Formula, Space group, System, Method, Result, experiment
Mg2CdS2Se, #36, "(010) facet, 10.7 Å thin film", SCAN, calculated direct band gap 2.869 eV, -
Pb3SnSe4, #123, "(110) facet, 6.1 Å thin film", GW (G0W0@r2SCAN), calculated direct band gap 2.085 eV, -
ordered Cs0.2Rb0.8F, #12, "(010) facet, 6.0 Å thin film", HSE, calculated direct band gap 5.590 eV, -
Al2CS, I-42d, "(110) surface, 8.9 Å film", r²SCAN, calculated direct band gap 1.414 eV, -
Rb2TiBr4I2, #12, -, MS0, calculated direct band gap 1.817 eV, -
HgZn4STe4, #44, -, HSE, calculated direct band gap 1.489 eV, -
Zn2OSe, #122, -, PBEsol+D3(BJ), calculated direct band gap 0.543 eV, -
thallous triiodide, #62, "(001) facet, 19.1 Å thin film", HSE12, calculated direct band gap 2.991 eV, -
Mg2AuGaSe4, #121, "(100) facet, 5.9 Å thin film", DFT-LDA, calculated direct band gap 1.564 eV, -
In2GaAl2As5, #5, "(100) facet, 9.2 Å thin film", HSE, calculated direct band gap 1.503 eV, -
K3InBr4, I4/mmm, -, HSE03, calculated direct band gap 3.024 eV; direction-averaged hole mass m_h (harmonic mean) 0.431 m_0, -
monoclinic NaSbS2, C2/c, "(001) surface, 5.7 Å film", HSE, calculated direct band gap 1.860 eV, "NaSbS2 (alloy, Fm-3m): smallest direct gap = 2.0 eV (film, optical absorption)"